## RuSi2 (P4/mmm, tetragonal)
HSE results
theoretical band gap: 0.00 eV

## Mn2CoGe (F-43m, cubic), +0.75% uniaxial strain along [001]
PBEsol+SOC results
remark: doubtful
density of states within about 0.2 eV of the Fermi level: 1.050 states/eV per atom
largest spin moment on one atom: 3.131 μB
largest orbital moment on one atom, in size: 0.054 μB

## ordered PbS0.2Te0.8 (R-3m, rhombohedral)
r²SCAN results
volume: 33.1 Å³/atom

## Au4Si (I-42m, tetragonal), -3% uniaxial strain along [110]
r2SCAN+D3(BJ) results
density of states within about 0.2 eV of the Fermi level: 0.109 states/eV per atom
energy relative to the unstrained cell: 1.968 meV/atom
uniaxial stress, positive in tension: -1.590 GPa

## TiPtSi (F-43m), at 2 GPa
HSE results
theoretical band gap: 1.64 eV

## NaAlTe2 (P-3m1, trigonal)
HSE results
theoretical band gap: 1.29 eV

## As2Se3 (C2/m, monoclinic), -0.5% uniaxial strain along [010]
rVV10 results
lowest optical phonon at the zone centre (negative if imaginary): 45.00 cm⁻¹

## Ti3PbB (Pm-3m), on the lattice of Ti3GaB
LDA results
remark: without LO-TO splitting
highest zone-center phonon frequency: 741 cm-1

## ordered GeS1.5Se0.5 (Pm, monoclinic), -2% biaxial strain in the (100) plane
r2SCAN+rVV10 results
lattice constant a: 6.052 Å
lattice constant b: 3.393 Å
lattice constant c: 5.863 Å
density: 4.419 g/cm³
mean distance to the nearest neighbour: 2.405 Å
shortest distance from Ge to its first shell of neighbours: 2.375 Å

## ordered SiSe1.75S0.25 (P3m1, trigonal)
HSE06+D3 results
density: 4.551 g/cm³
mean distance to the nearest neighbour: 2.397 Å
lattice constant a: 6.866 Å
lattice constant c: 6.232 Å
mean distance from S to its 3 nearest neighbours: 2.328 Å
mean distance from Se to its 3 nearest neighbours: 2.439 Å

## V4WCr (P4/mmm, tetragonal)
SevenNet-l3i5 (machine-learned potential) results
formation energy: -0.13 eV/atom

## YAlCO (P63mc)
PET-MAD-S 1.6 (machine-learned potential) results
remark: without LO-TO splitting
highest zone-center phonon frequency: 741 cm-1

## Au4AgSn3 (Pmm2, orthorhombic)
PET-OMat-S (machine-learned potential) results
remark: without LO-TO splitting
highest zone-center phonon frequency: 166 cm-1

## Te2Se (P6_3mc, hexagonal), +1% uniaxial strain along [1-100]
evGW0@PBEsol results
theoretical band gap: 0.64 eV

## Sr5Ga (P4/mmm, tetragonal), on the lattice of Ca5Ga
HSE results
theoretical band gap: 0.00 eV

## FrYSe2 (R-3m, rhombohedral)
r²SCAN results
mean electron effective mass: 0.47 m_e

## AlBN2 (P3m1, trigonal), +4.5% shear strain between [11-20] and [1-100]
HSEsol results
theoretical smallest direct gap: 6.280 eV

## GaAl2N3 (Immm, orthorhombic)
GW (G0W0@r2SCAN) results
theoretical band gap: 4.36 eV
measured: GaAl2N3 (alloy, P63mc): band gap = 4.87 eV (film, optical transmittance and reflectance)

## BaAl3Si (I4mm, tetragonal)
rev-vdW-DF2 results
remark: doubtful: it includes the strain energy of another functional's geometry
formation energy: -0.30 eV/atom

## Sr6AsN (C2/m, monoclinic)
PET-MAD-S 1.6 (machine-learned potential) results
remark: without LO-TO splitting
highest zone-center phonon frequency: 282 cm-1

## BSi2P (I-42d, tetragonal)
r²SCAN results
remark: without LO-TO splitting
highest zone-center phonon frequency: 765 cm-1

## LiHg2GaTe4 (I-42m)
HSE results
formation energy: -0.52 eV/atom

## LuLiSSe (R-3m, rhombohedral)
GGA-PBEsol results
elastic Debye temperature: 219.2 K

## CoPdNi2In (P3m1, trigonal)
AM05 results
density of states within about 0.2 eV of the Fermi level: 1.295 states/eV per atom
spin polarisation near the Fermi level: -70.72 %
largest spin moment on one atom: 1.849 μB